GW (G0W0 from r2SCAN) predicts that orthorhombic beryllium silicon nitride (+1.6% (001) biaxial strain) has a calculated smallest direct gap of 7.223 eV. r2SCAN meta-GGA predicts that Zr₂PbBa₃O₉ [P3̄m1, No. 164] has a calculated smallest direct gap of 3.602 eV. SOGGA11-X predicts that AgYO₂ [P6₃/mmc, No. 194] (at 12 gigapascals) has a calculated smallest direct gap of 6.349 eV. MS-PBEl predicts that InAlP2 [I-42d] (-1.5% biaxial strain in the (001) plane) has a calculated smallest direct gap of 2.127 eV. In the lab, Al0.5In0.5P (alloy, F-43m) shows a smallest direct gap of 2.61 eV (film, 6e+17 carriers per cm³, p-type cladding layer in laser structure, photoreflectance). r2SCANh gives half-Heusler IrNbGe a calculated smallest direct gap of 2.049 eV. r2SCAN+D3(BJ) predicts that ZnSb₂Te [R3m, No. 160] (remark: doubtful: the gap is so narrow that the bands may be crossed or inverted) has a calculated smallest direct gap of 0.394 eV. MGGAC gives BaMgTe2 [R3m] a calculated smallest direct gap of 2.605 eV. rev-vdW-DF2 predicts that TlAgGeSe₄ [I4̄, No. 82] has a calculated smallest direct gap of 0.272 eV. DFT-LDA predicts that InLiSSe [I2₁2₁2₁, No. 24] (uniaxial strain ε = +3% along [100]) has a calculated smallest direct gap of 1.694 eV. DD-r2SCANH predicts that InLiCs₂F₆ [P3̄m1, No. 164] (+2.25% shear, axes [112̄0] and [0001]) has a calculated smallest direct gap of 11.21 eV. WC gives half-Heusler SnPtZr (uniaxial strain ε = +1.5% along [001]) a calculated smallest direct gap of 1.527 eV. r2SCAN meta-GGA predicts that SrBa₂Br₆ [P6̄2m, No. 189] has a calculated smallest direct gap of 4.174 eV. B1WC predicts that AgLuFr₂Br₆ [Fm3̄m, No. 225] (uniaxial strain ε = -0.75% along [110]) has a calculated smallest direct gap of 4.430 eV. HSE06 hybrid DFT gives CsKLi2Sn2S4 [Cm] a calculated smallest direct gap of 2.361 eV. HSE06 hybrid DFT predicts that wurtzite indium monophosphide (-3% (101̄0) biaxial strain) has a calculated smallest direct gap of 1.579 eV. Measurements on InP (P63mc) find a band gap of 1.42 eV (nanostructure, 300 K, photoluminescence). rev-vdW-DF2 predicts that CuAuCl₆ [R3̄, No. 148] (remark: doubtful: the gap is so narrow that the bands may be crossed or inverted) has a calculated smallest direct gap of 0.095 eV. HSE06 hybrid DFT gives Al₂InPSb₂ [P3m1, No. 156] a calculated smallest direct gap of 0.324 eV. DD-RSH-CAM gives tetragonal perovskite lead titanium oxide (+2.25% shear, axes [001] and [100]) (remark: doubtful: differences from other cells or methods may come from unequal k-meshes, smearings or other settings) a calculated smallest direct gap of 4.435 eV. HSE06 hybrid DFT predicts that CdBeSeTe [Pmm2, No. 25] (+1% (100) biaxial strain) has a calculated smallest direct gap of 1.671 eV, an energy relative to the unstrained cell of 1.726 meV/atom and a mean in-plane stress, positive in tension of 1.097 GPa. HSE03 predicts that SnGe₅Si₂ [Cmm2, No. 35] has a calculated smallest direct gap of 0.424 eV. HSE06 hybrid DFT predicts that AgScO₂ [P6₃/mmc, No. 194] has a calculated smallest direct gap of 4.166 eV. RS-DDH predicts that FeSeS [Pmn21] (+2.25% shear strain between [010] and [001]) has a calculated smallest direct gap of 1.672 eV. r2SCAN meta-GGA gives Rb₂TeBr₄I₂ [C2/m, No. 12] (same cell size and shape as K₂TeBr₄I₂) a calculated smallest direct gap of 2.185 eV. HSE06 hybrid DFT gives Cs2CaSe2 [Ibam] a calculated smallest direct gap of 3.445 eV.